Computed values

Q: What does rev-vdW-DF2 give for PbBi$_2$Sb$_2$Te$_7$ (space group P3m1)?
A: The ΔH$_f$ is -0.21 eV atom⁻¹.

When unstrained InGaP2 (alloy, F-43m) is measured, the band gap is 1.9 eV (295 K).
Q: What does PBE0@PBE give for InGaP2 (space group P3m1) (-0.8% uniaxial strain along [0001])?
A: The calculated min. direct gap is 2.107 eV.

Task: estimate the DFT (r2SCAN) result for Li$_2$NbBiO$_6$ (space group R3).
Answer: electron band mass 0.67 mₑ

Q: What does PBEsol0 give for Sn2GeSi (space group R3m) (at 1 GPa)?
A: The calculated min. direct gap is 1.144 eV.

Task: estimate the PET-OMAD-S (machine-learned potential) result for LiCuI2 (space group Pmn21).
Answer: ΔH$_f$ -0.78 eV atom⁻¹

Q: What does DFT (PBE) give for BaFe$_2$PbO$_6$ (space group P4/mmm) (-0.8% equibiaxial strain in (001)) (remark: doubtful)?
A: The density of states within about 0.2 eV of the Fermi energy is 0.232 states/eV per atom, the spin polarization near the Fermi level is -13.92 % and the energy relative to the unstrained structure is 1.213 meV atom⁻¹.

Task: estimate the DFT (PBEsol) result for Y3Sc2In3N8 (space group Cm) (+3% biaxial strain in the (010) plane).
Answer: calculated min. direct gap 0.972 eV

Task: estimate the DFT (PBE) result for CuGaAl (space group Fmmm) (+1.5% equibiaxial strain in (001)).
Answer: density of states within about 0.2 eV of the Fermi energy 0.339 states/eV per atom

Q: What does r²SCAN+D4 give for Na$_3$SI (space group Pm$\bar{3}$m)?
A: The ΔH$_f$ is -1.39 eV atom⁻¹.

Q: What does DFT (PBE) give for RbCd$_2$BO$_3$F$_2$ (space group R32)?
A: The electron band mass is 0.56 mₑ.

Task: estimate the DFT (PBE) result for La$_2$WO$_6$ (space group I$\bar{4}$2m).
Answer: theoretical density 6.083 g cm⁻³, average nearest-neighbor distance 2.082 Å, lattice parameter a 4.319 Å, c-axis lattice parameter 16.32 Å and average of the 4 shortest interatomic distances from the W site 1.797 Å

Q: What does SevenNet-0 (machine-learned potential) give for KBiO$_2$ (space group R$\bar{3}$m)?
A: The lowest zone-centre optic mode frequency (negative when imaginary) is -40.83 cm-1.

Task: estimate the HSE06@PBE result for a sheet of CdPSe3 (+4% biaxial strain in its plane).
Answer: calculated bandgap 1.91 eV

Task: estimate the PET-OMat-S+D3(BJ) (machine-learned potential) result for Ta$_2$O$_5$ (space group Cmmm) (-0.5% equibiaxial strain in (001)).
Answer: energy relative to the unstrained structure 1.262 meV atom⁻¹ and average in-plane stress (σ$_{xx}$ + σ$_{yy}$)/2 (tensile > 0) -2.943 GPa

Q: What does DFT-LDA give for ordered CuInS$_{0.5}$Se$_{1.5}$ (space group C2)?
A: The V/N is 22.6 Å^3/atom.

Experiment gives unstrained Ga2O3 (C2/m) a volume of 10.44 Å³/atom (273 K, diffraction).
Q: What does DFT (PBE) give for beta-Ga2O3 (space group C2/m) (+3% uniaxial strain along [010])?
A: The V/N is 11.1 Å^3/atom.